* RuPt4Pd (space group P4/mmm), (110) surface, 5.8 Å film: DFT (PBEsol) DOS within ~0.2 eV of E_F 1.459 states/eV per atom
* MnAu5Cu (space group P4/mmm): DFT (r2SCAN) (remark: doubtful) DOS spin polarization near E_F -10.46 %
* 4Hb-tantalum(IV) selenide (space group P6_3/mmc), substitutional Fe impurity at the Ta site (FeTa) (site 2 of 2), substitution level 1/12: r2SCAN+rVV10 lattice parameter a 3.451 Å, c 25.36 Å, ⟨d⟩ from the doped site to its 6 NNs 2.470 Å, ΔV_atom/V_atom -0.694 %
* ilmenite zinc tin trioxide, substitutional Ca impurity at the Zn site (CaZn), substitution level 1/8: hybrid DFT (HSE06) calculated max. energy gap near E_F 3.542 eV, calculated highest occupied to lowest unoccupied eigenvalue gap 3.542 eV; vs experimental value: undoped ZnSnO3 (R-3): band gap 3.7 eV (powder, optical absorption)